Compound & Space group & Case & Functional & Atomic volume [A^3/atom] & experiment \\
\hline
LaYCF & P-3m1 & - & DFT (r2SCAN) & 18.7 & - \\
BiFO5Te2 & P21, no. 4 & - & r²SCAN+D4 & 15.5 & - \\
skutterudite Os4Sb12Yb & - & - & DFT (r2SCAN) & 24.1 & - \\
BrFPb & P-6m2, no. 187 & - & DFT (r2SCAN) & 23.3 & BrFPb (P4/nmm): volume = 22.10 Å³/atom (diffraction) \\
RuTh3 & C2/m, no. 12 & - & DFT (r2SCAN) & 28.0 & - \\
CaZr2CF4 & P-3m1 & - & r²SCAN+rVV10 & 13.4 & - \\
CdO3Sn & Pnma, no. 62 & - & hybrid DFT (HSE06) & 12.1 & - \\
BFO3Zr & Pmma, no. 51 & - & hybrid DFT (HSE06) & 13.6 & - \\
TiB & Cmcm & - & DFT (r2SCAN) & 10.6 & TiB (Pnma): volume = 10.67 Å³/atom (diffraction) \\
Fe2Si2Zr & I4/mmm, no. 139 & ISPIN = 1 & DFT (r2SCAN) & 13.6 & - \\
Ba4CdGa & P4/mmm, no. 123 & - & DFT (r2SCAN) & 45.6 & - \\
F6InRb2Tl & I4/m, no. 87 & - & r²SCAN+rVV10 & 19.2 & - \\
Cu3GaS4 & I-42m & - & DFT (r2SCAN) & 18.0 & - \\
MnMoRhRu & P4mm, no. 99 & - & DFT (r2SCAN) & 14.2 & - \\
PtRa4Se3 & P4/mmm, no. 123 & - & r²SCAN+rVV10 & 38.1 & - \\
BiIrTi & F-43m, no. 216 & - & r²SCAN+rVV10 & 20.3 & - \\
SrNiAl2O6 & P-31m & - & r²SCAN+U & 12.0 & - \\
H4N2Pd & Immm, no. 71 & - & optB86b-vdW & 8.6 & - \\
ordered Hf0.5Ti0.5C & R-3m, no. 166 & - & DFT (PBE) & 11.4 & - \\
CaCu4P2 & P42/mnm, no. 136 & - & DFT (r2SCAN) & 14.2 & - \\
InLa2Pt2 & P4/mbm, no. 127 & - & DFT (r2SCAN) & 24.8 & - \\
CdO3Zr & R3c, no. 161 & - & r²SCAN+rVV10 & 12.9 & - \\
Au6K4S5 & P-62c, no. 190 & - & DFT (PBEsol) & 25.9 & volume = 26.39 Å³/atom (diffraction) \\
Cu3GaSe4 & P-4m2, no. 115 & - & DFT (PBEsol) & 20.6 & - \\
MoO3·H2O & C2, no. 5 & - & DFT (PBEsol) & 10.7 & - \\
LaBN2 & P21 & - & DFT (r2SCAN) & 13.2 & LaBN2 (P-1): volume = 12.64 Å³/atom (diffraction) \\
ZnGeTe2 & P3m1 & - & r²SCAN+rVV10 & 28.0 & - \\
K2PbS2 & P-3m1, no. 164 & - & r²SCAN+rVV10 & 29.2 & - \\
KSnSr & P63/mmc, no. 194 & - & r²SCAN+rVV10 & 36.7 & - \\
AlBrMgTe2 & P3m1, no. 156 & - & r²SCAN+rVV10 & 29.8 & - \\
HSc2Si2Ti2 & I4/mmm, no. 139 & - & r²SCAN+rVV10 & 15.5 & - \\
AgCdBr3 & R3c & - & DFT (PBEsol) & 26.7 & - \\